First-principles data

Formula & Symmetry & System & Theory & Remark & Workfunction [eV] & observed \\
\hline
Ru & - & (10-10) film, about 12 Å thick & AM05 & - & 4.80 & - \\
Sb$_{2}$Se$_{3}$ & - & neutral point defect Se$_{Sb}$ in a sheet, 35-atom cell & PBEsol & - & 4.60 & - \\
orthorhombic ordered TiSi$_{0.5}$Ge$_{0.5}$ & Cmmm & (010) facet, 8.6 Å film & PBEsol & - & 3.77 & - \\
GeSb2Se2Te2 & - & P substituting for Te (site 1 of 2) in a sheet, 1 in 8 & rVV10 & doubtful & 5.76 & - \\
rhombohedral Fe$_{2}$O$_{3}$ & R$\bar{3}$c & (0001) facet, 6.6 Å film & r²SCAN+rVV10 & doubtful & 4.13 & Fe2O3 (α, R-3c): work function 5.4 eV (single crystal, (0001) face, polished and annealed) \\
L10 TiGa & P4/mmm & (110) surface, 3.9 Å film & revPBE & - & 3.58 & - \\
rhombohedral HfTaSi$_{2}$ & R$\bar{3}$m & (11$\bar{2}$0) facet, 5.5 Å film & PBE & - & 4.36 & - \\
B27 TiSi & - & (001) facet, 5.0 Å film & PBEsol & - & 4.36 & - \\
orthorhombic K$_{2}$Au$_{3}$ & Immm & (100) facet, 9.7 Å film & PBEsol & - & 2.99 & - \\
orthorhombic Ir$_{2}$Co$_{3}$ & Immm & (001) facet, 19.4 Å film & LDA & - & 4.90 & - \\
monoclinic TaMoSe$_{4}$ & C2/m & 2D slab, 1 layer & r²SCAN+rVV10 & - & 5.59 & - \\
orthorhombic CuTe & - & 2D slab, 1 layer & r²SCAN+D3(BJ) & - & 4.66 & - \\
tetragonal HfSiSe & P4/nmm & (100) facet, 9.0 Å film & r²SCAN & - & 4.68 & - \\
hexagonal TiNbInC & P$\bar{6}$m2 & (11$\bar{2}$0) facet, 7.9 Å film & PBE & - & 3.59 & - \\
orthorhombic LaAu & Cmcm & (010) facet, 17.0 Å film & PBE & - & 1.85 & - \\
tetragonal Zr$_{2}$Si & I4/mcm & (101) facet, 10.3 Å film & LDA & - & 3.14 & - \\
monoclinic TaMoGe2Si2(100) surface & C2/m & 16.3 Å film & PBE & - & 4.09 & - \\
NaCl-type LuBi & - & (001) facet, 9.2 Å film & PBEsol & - & 3.89 & - \\
orthorhombic ordered MnP$_{0.5}$As$_{0.5}$ & Pmc2$_{1}$ & (010) facet, 17.7 Å film & PBEsol & - & 3.79 & - \\
VP & - & (10$\bar{1}$0) surface slab, about 8 Å thick, with S for the outermost P & PBEsol & - & 4.39 & - \\
MnS2 & Pa-3 & (001) surface, 5.4 Å film & PBEsol & - & 4.75 & - \\
PdSe & P63/mmc & (11-20) surface, 3.8 Å film & PBEsol & - & 4.71 & - \\
Hf$_{2}$ZrSnSe$_{8}$ & - & 2D slab & PBE & - & 5.64 & - \\
cubic MoTe$_{2}$ & Pa$\bar{3}$ & (001) facet, 13.5 Å film & r²SCAN & doubtful: the cells may differ in a second way, such as a distortion that only some of them made, so their differences needn't come from the stated change & 4.82 & MoTe2 (2H, P63/mmc): work function 4.8 eV ((001) face, 300 K, photoelectron spectroscopy) \\